DFT results

L12 ScPt₃ (space group Pm3̄m) by r2SCAN => average volume per atom 15.8 Å3/atom [lab value: volume = 15.50 Å³/atom (diffraction)]
KSb (space group P2₁/c) by B3LYP => average volume per atom 40.8 Å3/atom [lab value: volume = 37.95 Å³/atom (diffraction)]
alpha-sodium vanadium trioxide by PBE => average volume per atom 14.9 Å3/atom [lab value: NaVO3 (Cc): volume = 13.74 Å³/atom (diffraction)]
AgBiP2S6 (space group P-1) by LAK => average volume per atom 23.8 Å3/atom [lab value: volume = 21.67 Å³/atom (293 K, diffraction)]